DFT results

Task: estimate the HSE result for rock-salt ZnS [Fm-3m].
Answer: calculated minimum direct band gap 3.441 eV
Experiment gives ZnS (zincblende, F-43m) a band gap of 3.68 eV (300 K).

Q: What does GGA-PBE give for cubic perovskite rubidium zinc fluoride [No. 221] (biaxially strained by +1.5% in the (111) plane)?
A: The a-axis length is 4.215 Å, the D_calc is 4.612 g cm⁻³, the average nearest-neighbor distance ⟨d_NN⟩ is 2.277 Å, the shortest center-to-vertex distance in the Rb coordination polyhedron is 2.955 Å, the longest Rb bond length in the first coordination shell is 3.006 Å and the lattice strain perpendicular to the (111) planes is -1.090 %.
As measured, unstrained RbZnF3 (Pm-3m) has a = 4.122 Å.

Task: estimate the LDA result for a sheet of GaTe (gallium telluride) (strained -1% along both in-plane axes).
Answer: hole effective mass (harmonic mean over directions) 0.328 m_e

Q: What does GGA-PBEsol give for NiCr2O4 (nickel chromite) [No. 227] (under uniaxial strain of -2.25% in the [001] direction)?
A: The magnetization M is 0.57 Bohr magnetons per atom.
In experiments on unstrained NiCr2O4 (spinel, Fd-3m), the saturation moment per atom is 0.043 μB.

Q: What does LDA give for HfW2TaSi4 [Pm]?
A: The DOS near E_F (about ±0.4 eV) is 0.497 states/eV per atom.

Q: What does HSE03 give for a sheet of NiO (+1.5% biaxial strain in its plane) (remark: doubtful: the cells may be in different spin or electronic states, so their differences needn't come from the stated change)?
A: The magnetization M is 0.76 Bohr magnetons per atom.

Task: estimate the GGA-PBE result for GaAl intermetallic [No. 221] (remark: doubtful: it includes the strain energy of another functional's geometry).
Answer: formation energy 0.09 eV/atom

Q: What does PET-MAD-S 1.6 (machine-learned potential) give for InCuSn [I4/mmm]?
A: The V/N is 21.1 Å^3/atom.